Computed values

In2PAs in R3m was studied in PBEsol+D3, where its computed Eg equals 0.0 eV.
Within PBEsol, a neutral Si vacancy (next to 1 Mo, 5 Si and 4 W) in W2MoSi6 in Fmmm (27-atom cell) is found to have a density of states within about 0.4 eV of the Fermi energy of 0.348 states/eV per atom.
Within revPBE, ZnCd3S2Se2 in R3m is found to have a computed widest band gap in the vicinity of the Fermi level of 0.949 eV and a computed highest occupied to lowest unoccupied eigenvalue gap of 0.949 eV.
A sheet of HfZr3Se8 in P-3m1 (1 layer) was studied in PBE0@PBE, where its ionization potential equals 6.3 eV.
A free-standing 2D crystal of SnTaS3Se in Pm (1 layer thick) was studied in PBE+D3(BJ), where its mean nearest-neighbour distance equals 2.492 Å, its vertical distance between the top and bottom atoms equals 3.002 Å, its lattice constant a equals 3.578 Å and its b-axis length equals 6.537 Å.
Within LDA, a Ga dopant on a Si site in zirconium(IV) silicate (ZrSiO4) in F-43m (1 out of 4) is found to have a net spin magnetic moment per cell of 1 Bohr magnetons and a maximum spin magnetic moment on a single atom of 0.116 Bohr magnetons.
The neutral In vacancy (4-fold site) in In2CS in R3m (28 atoms per supercell) was studied in PBE, where its greatest distance moved by any host atom equals 0.387 Å.
Within PBEsol+D3(BJ), a C dopant on a N site in willemite-II trisilicon tetranitride (1 out of 16) (remark: doubtful) is found to have a net spin magnetic moment per cell of 1 Bohr magnetons.
The (001) surface of TiO2(B) in C2/m (12.5 Å film) was studied in MACE-MPA-0+D3(BJ) (machine-learned potential), where its surface energy γ equals 0.7 J/m². When TiO2 (rutile, P42/mnm) is measured, the mean surface energy is 2.2 J/m² (calorimetry).
Within r²SCAN, a neutral C interstitial defect in Ag3Zn in P63/mmc (Zn-rich case, periodic cell with 24 atoms) (remark: doubtful) is found to have a defect formation energy of 3.1 eV.
Within HSE06@PBE, the (001) surface of SnS2 in Fd-3m (7.9 Å film) is found to have a conduction band minimum below the vacuum level of 4.8 eV. In experiments on SnS2 (2H polytype, hexagonal layered, P-3m1), the electron affinity is 4.16 eV (single crystal, (001) face, 300 K, IPES and XPS secondary electron cut-off).
The (110) surface of ScInN2 in P4/mmm (11.4 Å film) was studied in PBEsol, where its ionization potential equals 3.9 eV.
Within PBEsol, the neutral Mo vacancy in Pt2Mo in Immm (Pt-rich case, periodic cell with 27 atoms) is found to have a defect formation energy of 1.7 eV.
Within vdW-DF-cx, Pt4O4SeS3 in P3m1 is found to have a mixing enthalpy with respect to P3m1 PtOSe and P3m1 PtOS of 1.329 meV per atom.
beta-TaNO in P21/c was studied in PBE, where its shortest interatomic distance d_min equals 2.026 Å.
Within r²SCAN, Co2VTiSi2 in Pmn21 is found to have a density of states within about 0.4 eV of the Fermi energy of 0.731 states/eV per atom.